According to WC, the (11-20) surface of wurtzite AlP [P63mc] (11.6 Å film) (remark: doubtful: it includes the strain energy of another functional's geometry) has a γ$_{surf}$ of 0.9 J m⁻².

According to revPBE, a film, in (11$\bar{2}$0) orientation, of SrLa (roughly 12 Å in thickness, outermost Sr sites occupied by Ba) has a calculated band gap of 0.0 eV.

According to HSE06@PBE, the (010) surface of GaAl3N4 [Cm] (4.7 Å film) has a calculated band gap of 3.0 eV. When Al0.75Ga0.25N (alloy, wurtzite, P63mc) is measured, the band gap is 5.25 eV (film, 300 K, deep-UV photoluminescence).

According to PBE+rVV10L, the (001) surface plane of tetragonal rhodium(IV) oxide (RhO$_2$) [P4$_2$/mnm] (7.7 Å thick film) (remark: doubtful: it includes the strain energy of another functional's geometry) has a γ$_{surf}$ of 2.3 J m⁻².

At the PBE level, CsCl-type LiHg [Pm-3m] shows a bulk modulus K of 32 GPa.

At the PBE0@PBE level, the (010) surface of GaAlN2 [Cm] (4.8 Å film) shows an IP of 6.7 eV.

According to rev-vdW-DF2, Hf substituting for Zr in ZrMo2 [I41/amd] (under -0.8% of biaxial strain in the (001) plane, 1 in 8) has a density of states within about 0.4 eV of the Fermi energy of 0.618 states/eV per atom.

At the PBEsol level, the (11$\bar{2}$0) rhombohedral Al$_2$CTe surface [R3m] (10.8 Å thick film) shows a mean nearest-neighbour distance of 2.105 Å, a slab thickness between the outermost nuclei of 10.37 Å and a smallest interatomic separation of 1.856 Å.